Computed values

HSE06@PBE predicts that a 2D sheet of tetragonal PbO (2-layer) has an electron affinity (EA) of 2.03 eV.

DFT (LDA) predicts that a 2D sheet of magnesium aluminum hydride (MgAl2H8) (P-3m1, trigonal) (1 layer thick) has an energy of cleavage of 0.46 J/m².

DFT-PBE gives intermetallic RhCo4Ni2 (R3m, rhombohedral) a net spin moment of 1.25 Bohr magnetons per atom.

DFT-PBE predicts that akimotoite (MgSiO3) (R-3, rhombohedral) has a theoretical energy gap of 5.82 eV. Experiment gives MgSiO3 (enstatite, Pbca) a band gap of 8.8 eV (300 K, normal-incidence specular reflectance).

DFT-PBEsol predicts that barium manganese phosphide (BaMn2P2) (I4/mmm, tetragonal) has a density of electronic states g(E) within roughly 0.2 eV on either side of the Fermi level of 0.631 states/eV per atom, a spin polarisation in the vicinity of the Fermi level of -38.11 % and a maximum local spin moment of 1.368 μB. Experiment gives BaMn2P2 (ThCr2Si2-type tetragonal, I4/mmm) an ordered moment of 4.2 μB (powder, for Mn, neutron diffraction).

DFT-PBE predicts that the (111) pyrite-type PdSe2 surface (3.7 Å slab) has an electron work function of 5.07 eV. In the lab, PdSe2 (puckered pentagonal layered, Pbca) shows a work function of 4.88 eV (film, 20 layers, Kelvin probe force microscopy).

DFT (LDA) gives a 2D sheet of FeC2N2Te2 (C2/m, monoclinic) (2-layer) (remark: doubtful) an ionization potential of 4.59 eV.

DFT-PBEsol gives the (001) Mg6SiGe2 surface (Immm, orthorhombic) (13.5 Å slab) an electron affinity (EA) of 3.59 eV.

DFT-PBEsol predicts that a neutral Pb vacancy (next to 4 S and 2 Te) in Pb3STe2 (I4/mmm) (30-atom cell) has a theoretical maximum bandgap in the neighbourhood of the Fermi energy of 0.747 eV and a theoretical energy separation between the highest filled and lowest empty states of 0.000 eV.

PET-OMAD-S (machine-learned potential) predicts that Pd4Te5Se3 (P3m1, trigonal) has an atomic volume of 22.0 Å³/atom.

DFT-PBE gives an O_N center (site 3 of 8) in ZrSi2N4 (Pm, monoclinic) (x_O = 12.5%) (remark: doubtful) a theoretical maximum bandgap in the neighbourhood of the Fermi energy of 0.648 eV.

PET-OMat-S (machine-learned potential) predicts that AlGa3As3Sb (Pmm2, orthorhombic) has a GH of 36.06 GPa and a Hill-averaged Young's modulus of 89.13 GPa.

r2SCAN+D3(BJ) predicts that Sn4Se7S (P3m1) has a theoretical maximum bandgap in the neighbourhood of the Fermi energy of 1.005 eV and a theoretical energy separation between the highest filled and lowest empty states of 1.005 eV.

DFT (r2SCAN) predicts that a sheet of CuGaBr4 (P2/m) (3 layers) has an electron affinity (EA) of 4.91 eV.

DFT (LDA) predicts that a sheet of α-SnSe (Pnma) (1 layer) has a directionally averaged hole effective mass (harmonic mean) of 0.122 mₑ.

PBE+D3(BJ) gives ReMoS3Te (P3m1, trigonal) a density of electronic states g(E) within roughly 0.4 eV on either side of the Fermi level of 0.318 states/eV per atom.